compound; symmetry; system; method; remark; result; lab value
strontium hafnate; Imma, no. 74; substitutional barium on the strontium site, site fraction 1/6; HSE06@PBE; -; "calculated widest gap in the density of states around E_F 5.743 eV; calculated highest occupied to lowest unoccupied eigenvalue gap 5.743 eV"; undoped SrHfO3 (cubic perovskite, Pm-3m): band gap 6.1 eV
rock salt rubidium fluoride; -; -; r2SCAN+D3(BJ); -; "calculated widest gap in the density of states around E_F 6.420 eV; calculated highest occupied to lowest unoccupied eigenvalue gap 6.420 eV"; band gap 10.3 eV
InGaAl2N4; P-42m; neutral Al-on-In antisite, 32-atom cell; PBE0@PBE; -; "calculated widest gap in the density of states around E_F 3.896 eV; calculated highest occupied to lowest unoccupied eigenvalue gap 3.896 eV"; -
willemite-II Si3N4; I-43d; C substituting for N, 6.25% C; r2SCAN0; doubtful; calculated widest gap in the density of states around E_F 3.778 eV; undoped Si3N4 (amorphous): band gap 5.0 eV (approximate value)
Al4PAs3; Amm2; neutral P-on-As antisite (site 2 of 2), 64-atom cell; r²SCAN; -; "calculated widest gap in the density of states around E_F 1.650 eV; calculated highest occupied to lowest unoccupied eigenvalue gap 1.650 eV"; -
InGaAlP₃; P3m1, no. 156; -; WC; -; "calculated widest gap in the density of states around E_F 0.788 eV; calculated highest occupied to lowest unoccupied eigenvalue gap 0.788 eV"; -
hexagonal lanthanum(III) chloride; -; -; GGA-PBE; -; "calculated widest gap in the density of states around E_F 3.764 eV; calculated highest occupied to lowest unoccupied eigenvalue gap 3.764 eV"; optical gap 6.53 eV (10 K, luminescence excitation spectrum)
MoSeTe; P-6m2, no. 187; -; r2SCAN+rVV10; -; "calculated widest gap in the density of states around E_F 0.600 eV; calculated highest occupied to lowest unoccupied eigenvalue gap 0.600 eV"; -
ordered Mg₀.₅Hg₀.₅Te; R3m, no. 160; -; HSE06@PBE; -; "calculated widest gap in the density of states around E_F 1.052 eV; calculated highest occupied to lowest unoccupied eigenvalue gap 1.052 eV"; -
ordered InTe₀.₁₂₅Se₀.₁₂₅S₀.₇₅; Cm, no. 8; substitutional tin on the indium site (site 2 of 6), 6.25% Sn doping; revPBE; -; "calculated widest gap in the density of states around E_F 0.579 eV; calculated highest occupied to lowest unoccupied eigenvalue gap 0.000 eV"; -
HfO2; P21212; -; HSE06@PBE; -; "calculated widest gap in the density of states around E_F 5.676 eV; calculated highest occupied to lowest unoccupied eigenvalue gap 5.676 eV"; HfO2 (phase not stated): band gap 6.0 eV (gate oxide)
ordered Si₀.₅Ge₂.₅N₄; Pm, no. 6; -; r2SCANh; -; "calculated widest gap in the density of states around E_F 3.858 eV; calculated highest occupied to lowest unoccupied eigenvalue gap 3.858 eV"; -
silicon carbide; C2/m, no. 12; -; r2SCAN+D3(BJ); -; "calculated widest gap in the density of states around E_F 0.532 eV; calculated highest occupied to lowest unoccupied eigenvalue gap 0.532 eV"; SiC (2H, P63mc): band gap 3.2 eV
ordered W₀.₅Mo₀.₅O₃; P4mm, no. 99; -; HSE; -; "calculated widest gap in the density of states around E_F 1.212 eV; calculated highest occupied to lowest unoccupied eigenvalue gap 1.212 eV"; -
ordered ZnS₀.₅Se₀.₅; P3m1, no. 156; neutral selenium-on-sulfur antisite defect (site 2 of 3), 48-site supercell; HSEsol; -; "calculated widest gap in the density of states around E_F 2.594 eV; calculated highest occupied to lowest unoccupied eigenvalue gap 2.594 eV"; -
Ge₂Sn₆PO₁₅; Pmm2, no. 25; -; SCAN; -; "calculated widest gap in the density of states around E_F 0.371 eV; calculated highest occupied to lowest unoccupied eigenvalue gap 0.371 eV"; -
w-boron nitride; -; neutral vacant nitrogen site, 36-site supercell; GGA-PBEsol; -; "calculated widest gap in the density of states around E_F 3.457 eV; calculated highest occupied to lowest unoccupied eigenvalue gap 0.000 eV"; undoped BN (hexagonal, P63/mmc): band gap 5.9 eV (direct)
ordered W₀.₅Mo₀.₅Se₂; P-6m2, no. 187; at a (0001) biaxial strain of -1.6%; PBE+D3(BJ); -; "calculated widest gap in the density of states around E_F 0.819 eV; calculated highest occupied to lowest unoccupied eigenvalue gap 0.819 eV"; W0.5Mo0.5Se2 (monolayer, P63/mmc): optical gap 1.63 eV (monolayer, 12 K, photoluminescence)
ordered AlP₀.₄As₀.₆; R3m, no. 160; neutral aluminum-on-phosphorus antisite defect (site 2 of 2), 70-site supercell; PBE0; doubtful; calculated widest gap in the density of states around E_F 1.269 eV; -
Al₄SnO₈; C2/m, no. 12; neutral vacant aluminum site (4-fold site), 26-site supercell; PBE0; -; "calculated widest gap in the density of states around E_F 3.146 eV; calculated highest occupied to lowest unoccupied eigenvalue gap 0.838 eV; total spin moment per cell 3 μ_B; largest single-site spin moment (m_max) 0.590 μ_B"; -
B8 barium monoxide; -; -; HSE06+D4; -; "calculated widest gap in the density of states around E_F 3.806 eV; calculated highest occupied to lowest unoccupied eigenvalue gap 3.806 eV"; BaO (rocksalt, Fm-3m): band gap 4.0 eV
wurtzite AlN; P63mc; Ga substituting for Al, 1 in 24; PBE+D3(BJ); -; "calculated widest gap in the density of states around E_F 4.146 eV; calculated highest occupied to lowest unoccupied eigenvalue gap 4.146 eV"; undoped AlN (wurtzite, P63mc): band gap 6.02 eV (298 K)
InGa₂N₃; P6₃mc, no. 186; substitutional aluminum on the gallium site (site 2 of 2), site fraction 1/12; r²SCAN; -; "calculated widest gap in the density of states around E_F 0.993 eV; calculated highest occupied to lowest unoccupied eigenvalue gap 0.993 eV"; -
ordered Sn₀.₂₅Ge₀.₅Si₀.₂₅O₂; C2/m, no. 12; neutral vacant oxygen site (next to 2 Ge and 1 Si), 36-site supercell; r²SCAN; -; "calculated widest gap in the density of states around E_F 2.361 eV; calculated highest occupied to lowest unoccupied eigenvalue gap 2.361 eV"; -
TaNbO5; Pm; N substituting for O (next to 2 Ta), 1 in 20; PBE0@PBE; -; "calculated widest gap in the density of states around E_F 2.840 eV; calculated highest occupied to lowest unoccupied eigenvalue gap 2.840 eV; total spin moment per cell 1 μ_B; largest single-site spin moment (m_max) 0.269 μ_B"; -
alpha-cristobalite SiO2; P41212; neutral O vacancy, 24-atom cell; r²SCAN; -; "calculated widest gap in the density of states around E_F 6.208 eV; calculated highest occupied to lowest unoccupied eigenvalue gap 6.208 eV"; undoped SiO2 (phase not stated): band gap 9.0 eV (300 K)
hafnium orthosilicate; P2₁, no. 4; substitutional aluminum on the silicon site (site 1 of 2), site fraction 1/4; r²SCAN; -; "calculated widest gap in the density of states around E_F 5.020 eV; calculated highest occupied to lowest unoccupied eigenvalue gap 0.000 eV"; undoped HfSiO4 (amorphous): band gap 6.0 eV
matlockite-type PbFBr; -; substitutional iodine on the bromine site, site fraction 1/8; PBE0@PBE; -; "calculated widest gap in the density of states around E_F 3.972 eV; calculated highest occupied to lowest unoccupied eigenvalue gap 3.972 eV"; -
Mg3Cd3SeTe5; P3m1; Sb substituting for Mg (site 2 of 3), 1 in 9; HSEsol; doubtful; calculated widest gap in the density of states around E_F 1.316 eV; -
SnSi₅C₆; P3m1, no. 156; substitutional nitrogen on the carbon site (site 6 of 6), site fraction 1/24; HSE; doubtful; "calculated widest gap in the density of states around E_F 0.951 eV; total spin moment per cell 0.500 μ_B; largest single-site spin moment (m_max) 0.009 μ_B"; -
Pb2SSe; R-3m; Bi substituting for S, 1 in 7; r²SCAN; -; "calculated widest gap in the density of states around E_F 0.346 eV; calculated highest occupied to lowest unoccupied eigenvalue gap 0.000 eV"; undoped PbS0.5Se0.5 (alloy, Fm-3m): band gap 0.33 eV (300 K)
arsenic(III) selenide; -; neutral vacant arsenic site (3-fold site) in a sheet, 30-site supercell; LDA; -; "calculated widest gap in the density of states around E_F 0.693 eV; calculated highest occupied to lowest unoccupied eigenvalue gap 0.000 eV"; -